crystal & symmetry & method & remark & result & experiment \\
\hline
monoclinic HgZnSeTe & Cc & PET-OMAD-S (machine-learned potential) & - & shear modulus (Hill average) 17.97 GPa; Young's modulus (Hill average) 48.10 GPa; Poisson's ratio (Hill average) 0.338; longitudinal speed of sound in a polycrystal 3.241 km/s; transverse speed of sound in a polycrystal 1.603 km/s; elastic Debye temperature 176.3 K & - \\
monoclinic Sc$_6$BiAs$_2$Se$_3$ & C2/m & PET-OMat-S (machine-learned potential) & - & shear modulus (Hill average) 43.25 GPa; Young's modulus (Hill average) 109.1 GPa; Poisson's ratio (Hill average) 0.261; longitudinal speed of sound in a polycrystal 4.926 km/s; transverse speed of sound in a polycrystal 2.802 km/s; elastic Debye temperature 332.3 K & - \\
Ba2RuAlO6 & Fm-3m & HSE12 & not the ground state & shear modulus (Hill average) 105.1 GPa; Young's modulus (Hill average) 264.4 GPa; elastic constant C11 271.4 GPa; elastic constant C12 137.5 GPa; elastic constant C44 142.2 GPa; largest spin moment on one atom 1.815 μB & - \\
hexagonal LiRuAs & P-62m & MACE-MPA-0 (machine-learned potential) & - & shear modulus (Hill average) 39.99 GPa; Young's modulus (Hill average) 105.8 GPa; elastic constant C11 222.5 GPa; elastic constant C12 104.5 GPa; elastic constant C13 88.76 GPa; elastic constant C33 79.69 GPa & - \\
α-Ga2O3 & R-3c & r²SCAN & - & shear modulus (Hill average) 101.7 GPa; Young's modulus (Hill average) 266.4 GPa; energy relative to the C2/m structure 11.48 meV/atom; Poisson's ratio (Hill average) 0.309; longitudinal speed of sound in a polycrystal 7.586 km/s & Ga2O3 (C2/m): Poisson's ratio 0.31 (single crystal, resonant ultrasound spectroscopy); Ga2O3 (R-3c): Young's modulus 283.4 GPa (film, (0001) face, nanoindentation); Ga2O3 (β, C2/m): shear modulus 88 GPa (Voigt average from measured single-crystal stiffnesses) \\
monoclinic In$_2$AlGaAs$_2$Sb$_2$ & Pm & SG4 & - & shear modulus (Hill average) 26.62 GPa; Young's modulus (Hill average) 68.65 GPa; Poisson's ratio (Hill average) 0.289; Vickers hardness (empirical estimate) 4.020 GPa; longitudinal speed of sound in a polycrystal 4.122 km/s; transverse speed of sound in a polycrystal 2.244 km/s & - \\
half-Heusler ScPtSb & - & PBEsol & - & shear modulus (Hill average) 59.10 GPa; Young's modulus (Hill average) 153.3 GPa; elastic constant C11 190.3 GPa; elastic constant C12 93.39 GPa; elastic constant C44 67.50 GPa; highest zone-centre vibration of the computed cell 257.9 cm⁻¹ & - \\
Ag2Hg4B2Se3S5 & P1 & PET-MAD-S 1.6 (machine-learned potential) & - & shear modulus (Hill average) 20.73 GPa; Young's modulus (Hill average) 55.92 GPa; highest zone-centre vibration of the computed cell 615.5 cm⁻¹; energy of mixing from AgHg2BS4 and AgHg2BSe4 in the Pmn21 structure -4.204 meV/atom; Poisson's ratio (Hill average) 0.349; longitudinal speed of sound in a polycrystal 3.633 km/s & - \\
tetragonal Na4OBrI & I4mm, No. 107 & PBEsol & - & shear modulus (Hill average) 12.85 GPa; Young's modulus (Hill average) 32.75 GPa; elastic constant C11 49.49 GPa; elastic constant C12 13.31 GPa; elastic constant C13 12.94 GPa & - \\
SrInAlGe2 & P3m1 & MACE-MPA-0 (machine-learned potential) & - & shear modulus (Hill average) 20.33 GPa; Young's modulus (Hill average) 52.83 GPa; elastic constant C11 73.68 GPa; elastic constant C12 29.11 GPa; elastic constant C13 28.72 GPa; elastic constant C33 74.47 GPa & - \\
Cd4Zn4S7Se & P3m1 & PET-OMat-S+D3(BJ) (machine-learned potential) & - & shear modulus (Hill average) 20.47 GPa; Young's modulus (Hill average) 55.45 GPa; elastic constant C11 90.26 GPa; elastic constant C12 48.94 GPa; elastic constant C13 43.94 GPa; elastic constant C33 119.0 GPa & - \\
tetragonal NaAgGa$_2$S$_4$ & I-4 & PBEsol & - & shear modulus (Hill average) 15.92 GPa; Young's modulus (Hill average) 43.56 GPa; elastic constant C11 80.80 GPa; elastic constant C12 48.61 GPa; elastic constant C13 49.04 GPa & - \\